Computed values

According to r2SCAN, Mg8ZrHg7 (space group Pmm2, No. 25) has a rigidity modulus of 21 GPa and a modulus of elasticity in tension of 57 GPa. At the r2SCAN level, the (11-20) Sr3RhPt2Sn3 surface (space group P-62m, No. 189) shows an E_surf of 0.84 J/m². At the r2SCAN+U level, monoclinic wolframite-type CuWO4 (space group P2/c, No. 13) shows a total magnetic moment per atom of 0.00 Bohr magnetons per atom. According to r2SCAN, the (011) Zr3Ni surface (space group Pnma, No. 62) (no spin) has an E_surf of 1.97 J/m². At the a learned potential (on structures that it relaxed and DFT didn't) level, CuNiAsO4 (space group P-1) (ion: Cu, by: vacancy, directions: 1) shows a diffusion barrier of copper vacancies along the easiest route, computed with a machine-learning force field (MLFF) of 0.34 eV. According to HSE06, Pt2Br3F5 (space group P-1) has a calculated minimum vertical gap between the valence and conduction bands of 2.35 eV and a calculated band gap including spin-orbit coupling of 2.31 eV. According to r2SCAN, Pd2Cd5 (space group Ibam) (slab: large) has a *CO adsorption energy ΔE from r2SCAN of -1.11 eV. At the r2SCAN level, the (001) Ti2Ir2Au2Al surface (space group I4/mmm, No. 139) (slab: large) shows an E_ads(F) from r2SCAN of 0.28 eV. According to r2SCAN, the (001) YSc2PbN surface (space group P4/mmm, No. 123) has an E_surf of 0.85 J/m². At the r2SCAN level, Sc9Zr10N20 (space group R-3m, No. 166) shows an atomic volume of 11.9 Å3/atom. At the r2SCANh level, Cs2Cd2O3 (space group C2/m, No. 12) shows a calculated minimum vertical gap between the valence and conduction bands of 2.14 eV, a D_calc of 5.81 g/cm^3 and a signed distance to the hull of all other phases (positive above) of 2 meV atom⁻¹. According to HSE06, orthorhombic LaGaO3 has a calculated minimum vertical gap between the valence and conduction bands of 5.56 eV, a D_calc of 7.23 g/cm^3 and a signed distance to the hull of all other phases (positive above) of 14 meV atom⁻¹. Experimentally, it has a band gap of 4.4 eV and a density of 7.208 g/cm³ (perovskite, from unit-cell volume).